Ca2 Ni2 O7 Si1 (space group P4̄2₁m) was studied in PBE+U, where its net magnetization equals 0.00 Bohr magnetons per atom. Within revPBE, wurtzite AlSb is found to have a bulk modulus B of 47 GPa. Experimentally, AlSb (sphalerite, F-43m) has a bulk modulus of 59.3 GPa (300 K, from elastic constants, ultrasonic wave propagation). Ca1 O6 Sn1 Sr1 Ti1 (space group I4̄) was studied in GGA-PBE, where its formation energy per atom equals -2.67 eV/atom. Al1 Ga4 In1 P6 (space group Cm) was studied in GFN1-xTB (tight binding), where its V/N equals 22.7 A^3/atom. Within LDA, Li1 P1 Se2 (space group Cm) is found to have a mean P-site bond distance (CN = 4) of 2.471 Å. Within GGA-PBEsol, AlIn2GaO6 (space group R3) (-3% biaxial strain in the (0001) plane) is found to have a theoretical bandgap energy of 2.13 eV. Within PBE0@PBE, α-CdSO4 (space group Pmn21) (+1.5% biaxial strain in the (001) plane) is found to have a theoretical minimum direct energy gap of 5.755 eV. Cd1 Cl1 P1 Pb1 (space group P3m1) was studied in rev-vdW-DF2, where its formation energy per atom equals -0.21 eV/atom. Within GGA-PBE, Cr2 Er1 Fe10 (space group Immm) is found to have a V/N of 12.5 A^3/atom. Within r²SCAN, Bi2 Mg4 P2 Pb1 (space group P4/mmm) is found to have a V/N of 27.6 A^3/atom. Ni1 Zr2 (space group I4/mcm) (at 6 GPa) was studied in PET-OMAD-S (machine-learned potential), where its lowest q = 0 optical phonon frequency ν_opt (minus sign if imaginary) equals 109.8 1/cm. Within GGA-PBE, SnGeS2 (space group P4/mmm) is found to have a formation energy per atom of -0.29 eV/atom. Within PET-MAD-S 1.6 (machine-learned potential), HfNbCN (space group R3m) (-1% uniaxial strain along [0001]) is found to have a V/N of 11.5 A^3/atom. Ba1 O3 W1 (space group Pm3̄m) was studied in r²SCAN, where its DOS within ~0.2 eV of E_F equals 0.340 states/eV per atom, its Hill shear modulus equals 99.95 GPa, its aggregate Young's modulus Y (VRH) equals 258.0 GPa, its stiffness matrix element C11 equals 380.6 GPa, its stiffness matrix element C12 equals 118.1 GPa and its stiffness matrix element C44 equals 83.19 GPa. Ge2 S1 Sb2 Se1 Te3 (space group Cm) (at 4 GPa) was studied in PET-MAD-S 1.6 (machine-learned potential), where its V/N equals 26.8 A^3/atom. Within GGA-PBE, Cd3 Se4 Sr1 (space group Pm3̄m) is found to have a V/N of 25.8 A^3/atom. Ga3 In1 N4 (space group P6₃mc) (+3.38% shear strain between [1-100] and [0001]) was studied in PBE0@PBE, where its theoretical minimum direct energy gap equals 2.882 eV. In the lab, Ga3 In1 N4 (alloy, P63mc) shows a band gap of 2.55 eV (film, 105 nm, 295 K, optical transmission). Within GFN1-xTB (tight binding), rock-salt AgCl (space group Fm-3m) is found to have a conduction-band effective mass of 0.74 m_e. In the lab, AgCl (Fm-3m) shows an electron mass of 0.431 m_e (polaron mass, low temperature, cyclotron resonance). Cd1 K1 N2 Y1 (space group P4̄m2) was studied in PET-MAD-S 1.6 (machine-learned potential), where its Hill shear modulus equals 20.36 GPa, its aggregate Young's modulus Y (VRH) equals 52.69 GPa, its stiffness matrix element C11 equals 102.3 GPa, its stiffness matrix element C12 equals 56.73 GPa, its stiffness matrix element C13 equals 10.82 GPa and its stiffness matrix element C33 equals 57.96 GPa. Within MACE-MPA-0 (machine-learned potential), Cu1 O1 Sc1 Se1 (space group Pmm2) (on the lattice of ScCuOTe) (remark: doubtful: it relaxed to a cell whose proportions differ from the given one's by over 8%; without LO-TO splitting) is found to have a highest phonon wavenumber at q = 0 (without LO–TO splitting) of 362 1/cm. Within GGA-PBEsol, a 2D slab of Ge1 Se1 (+2.25% uniaxial strain along a shortest lattice vector, other dimensions held) is found to have a lowest q = 0 optical phonon frequency ν_opt (minus sign if imaginary) of 52.09 1/cm. S (space group P3₁21) (+2.25% biaxial strain in the (0001) plane, other dimensions held) was studied in PET-OMAD-S+D3(BJ) (machine-learned potential) (remark: doubtful: it relaxed to a cell whose proportions differ from the given one's by over 8%), where its E(ε) − E(0) equals 2.016 meV/atom and its avg. in-plane stress (+ = tension) equals 0.520 GPa. N1 Nb1 (space group P6₃mc) was studied in r2SCAN+SOC, where its DOS within ~0.2 eV of E_F equals 0.263 states/eV per atom and its mean Fermi velocity ⟨v_F⟩ equals 3.290 10⁵ m/s. Within LDA, rutile SnO2 (space group P42/mnm) is found to have a V/N of 12.2 A^3/atom. Experiment gives it a volume of 11.91 Å³/atom (diffraction). Within PET-OMat-S (machine-learned potential), La4Ga2N5 (space group C2/m) is found to have a formation energy per atom of -0.98 eV/atom. Within GGA-PBE, zinc-blende ZnS (+3% biaxial strain in the (001) plane, other dimensions held) is found to have a theoretical minimum direct energy gap of 1.901 eV. In the lab, unstrained ZnS (β, zincblende, F-43m) shows a band gap of 3.84 eV. Within rev-vdW-DF2, Hf1 N1 Ti1 (space group Cmmm) (+2.4% uniaxial strain along [010]) is found to have a DOS within ~0.2 eV of E_F of 0.472 states/eV per atom. C3 Ge1 Ta4 (space group P4̄3m) was studied in LDA, where its formation energy per atom equals 0.18 eV/atom. Ni2In3 (space group P-3m1) was studied in GGA-PBE, where its DOS within ~0.2 eV of E_F equals 0.357 states/eV per atom. Within GGA-PBE, C2 Hf1 Zr1 (space group P4/mmm) (-4.5% uniaxial strain along [100]) is found to have a theoretical bandgap energy of 0.00 eV. As1 P1 Ta1 V1 (space group Imm2) was studied in PET-OMat-S (machine-learned potential), where its formation energy per atom equals -0.62 eV/atom. Within GGA-PBE, monoclinic ZrO₂ (+3% biaxial strain in the (001) plane) (remark: doubtful) is found to have a conduction-band effective mass of 1.70 m_e.